formula & symmetry & case & theory & remark & result & lab value \\
\hline
TiNiSi2 & P4/mmm & - & SevenNet-l3i5 (machine-learned potential) & - & elastic constant C44 64.60 GPa; Poisson's ratio (Voigt–Reuss–Hill average) 0.324 & - \\
IrCu & P6̄m2 & ε_[11̄00] = -2.25%, uniaxial & r2SCAN meta-GGA & - & average DOS within approximately ±0.2 eV of the Fermi level 1.059 states/eV per atom; Fermi-surface average of vF 3.286 10⁵ m/s & - \\
copper(I) iodide (CuI) & P3m1 & - & DFT-LDA & - & V/N 24.8 Å³ per atom & CuI (F-43m): volume = 27.74 Å³/atom (diffraction) \\
ZnPbPSb & Pmm2 & keeping the ZnSnPSb lattice & DFT (PBE) & - & average DOS within approximately ±0.2 eV of the Fermi level 0.147 states/eV per atom; Fermi-surface average of vF 4.533 10⁵ m/s & - \\
In₃Ga₄N₂As₅ & R3m & - & PET-OMAD-S (machine-learned potential) & - & V/N 21.3 Å³ per atom & - \\
wurtzite cadmium selenide & - & -0.75% (0001) biaxial strain & Stillinger-Weber (force field) & - & energy relative to the unstrained structure 1.128 meV atom⁻¹; average in-plane normal stress (+ tensile, − compressive) -0.875 GPa & - \\
Pb2AsI & Amm2 & - & GLLB-SC & - & calculated minimum vertical band gap 0.896 eV & - \\
bismuth selenide (Bi₂Se₃) & - & two-dimensional structure & DFT (PBE) & - & EA 5.13 eV & - \\
SrAuBi & P6₃/mmc & +1% (101̄0) biaxial strain & DFT (PBE) & - & energy relative to the unstrained structure 1.140 meV atom⁻¹; average in-plane normal stress (+ tensile, − compressive) 0.647 GPa & - \\
yttrium dialuminide (YAl₂) & Fd3̄m & -0.5% (001) biaxial strain & PW91 & - & average DOS within approximately ±0.2 eV of the Fermi level 0.588 states/eV per atom; energy relative to the unstrained structure 0.640 meV atom⁻¹; average in-plane normal stress (+ tensile, − compressive) -0.977 GPa & - \\
ordered W₀.₅Mo₀.₅STe & P6̄m2 & +1.6% (0001) biaxial strain & DFT-LDA & - & lowest Γ-point phonon frequency excluding acoustic modes (imaginary reported as negative) 32.79 cm^-1 & - \\
Cu₂Cl₃ & R3̄c & - & DFT-LDA & - & V/N 17.0 Å³ per atom & - \\
VZrS₂Se₂ & P3̄m1 & (0001) biaxial strain, ε∥ = +3%, ε⊥ = 0 & PBE+D3(BJ) & - & average nearest-neighbor distance 2.551 Å; shortest bond length from V to its first coordination sphere 2.437 Å; longest V–neighbour distance in the first coordination sphere 2.437 Å & - \\
HfSTe & - & two-dimensional structure, ε_biax = +0.5% in plane & DFT (PBE) & doubtful & average DOS within approximately ±0.2 eV of the Fermi level 0.158 states/eV per atom & - \\
O3-NaRhO2 & R-3m & -3% biaxial strain in the (0001) plane & DFT (PBEsol) & - & V/N 10.4 Å³ per atom & unstrained NaRhO2 (R-3m): volume = 10.75 Å³/atom (diffraction) \\
InNbS₃ & - & two-dimensional structure, ε_biax = +1.5% in plane & DFT (PBE) & doubtful & WF 4.23 eV & - \\
cadmium silicon arsenide (CdSiAs₂) & R3m & +2.4% (0001) biaxial strain & DFT (PBEsol) & - & unit-cell parameter a 4.195 Å; length of lattice vector c 19.88 Å; mass density 4.773 g cm⁻³; average nearest-neighbor distance 2.429 Å; shortest bond length from As to its first coordination sphere 2.297 Å; longest As–neighbour distance in the first coordination sphere 2.664 Å & unstrained CdSiAs2 (chalcopyrite, I-42d): density = 5.12 g/cm³ (298 K, X-ray) \\
NiAuCu₂Sn₄ & P3m1 & - & WC & - & average DOS within approximately ±0.2 eV of the Fermi level 0.347 states/eV per atom & - \\
mercuric sulfate (HgSO₄) & F4̄3m & pressure: 4 GPa & DFT (PBEsol) & - & average electron effective mass 0.46 m₀ & - \\
BiSb₃Se₂Te₄ & Imm2 & - & MACE-MPA-0 (machine-learned potential) & - & V/N 30.9 Å³ per atom & - \\
spinel zirconium(IV) nitride & - & - & DFT-LDA & - & V/N 13.2 Å³ per atom & Zr3N4 (I-43d): volume = 10.94 Å³/atom (diffraction) \\
Pb₃ZrTi₂O₉ & Pmm2 & ε_[100] = -0.75%, uniaxial & DFT (PBEsol) & - & unit-cell parameter a 3.934 Å; length of lattice vector b 11.79 Å; length of lattice vector c 4.302 Å; mass density 7.927 g cm⁻³; average nearest-neighbor distance 2.019 Å; shortest bond length from Pb to its first coordination sphere 2.483 Å & - \\
Hf2TiVN4 & P4mm & -1.2% uniaxial strain along [100] & r2SCAN meta-GGA & - & length of lattice vector c 8.795 Å; mass density 10.15 g cm⁻³; average nearest-neighbor distance 2.077 Å; shortest bond length from Ti to its first coordination sphere 1.983 Å; longest Ti–neighbour distance in the first coordination sphere 2.359 Å; average transverse strain 0.315 % & - \\
Hf₂Zr₃TiN₆ & P3m1 & (0001) biaxial strain, ε∥ = -3.6%, ε⊥ = 0 & PET-OMAD-S (machine-learned potential) & - & energy relative to the unstrained structure 55.20 meV atom⁻¹; average in-plane normal stress (+ tensile, − compressive) -23.77 GPa & - \\
silica (SiO₂) & P2₁3 & ε_[110] = +1.2%, uniaxial & DFT (PBEsol) & doubtful & directionally averaged hole effective mass (harmonic mean) 2.352 m₀ & - \\
RuFe & Cmmm & - & WC & - & average DOS within approximately ±0.2 eV of the Fermi level 1.329 states/eV per atom; Fermi-surface average of vF 3.628 10⁵ m/s; spin polarization ratio near the Fermi energy 1.80 %; maximum spin magnetic moment on a single atom 2.639 μB & - \\
CdHg₂Te₃ & C2 & uniaxial strain ∥ [100]: +3%, transverse dimensions constant & DFT (PBE) & - & calculated minimum vertical band gap 0.863 eV & - \\
MnPdGe & P6̄2m & keeping the TiPdGe lattice & DFT (PBEsol) & - & net spin moment 1.10 μB per atom & unstrained MnPdGe (P-62m): saturation moment per atom = 1.167 μB (powder, 6 K, saturation magnetization) \\
SrCaW2Se6 & P4/mmm & - & DFT (PBEsol) & - & mass density 6.668 g cm⁻³; average nearest-neighbor distance 2.646 Å; unit-cell parameter a 4.914 Å; length of lattice vector c 9.995 Å; Se-site bond length averaged over the 2 nearest neighbours 2.485 Å & - \\
ordered Bi₂S₁.₅Te₁.₅ & - & two-dimensional structure, uniaxially strained in-plane by +3%, normal to a shortest lattice vector & HSE06 hybrid DFT & doubtful & ionisation energy 5.69 eV & - \\
ordered Cd₀.₇₅Zn₀.₂₅Se & P3m1 & - & HSE06 hybrid DFT & - & calculated energy band gap 1.71 eV & - \\
wurtzite LiF & P63mc & - & DFT (PBE) & - & static dielectric constant κ 4.6 & LiF (Fm-3m): static permittivity = 9.2 (bulk value) \\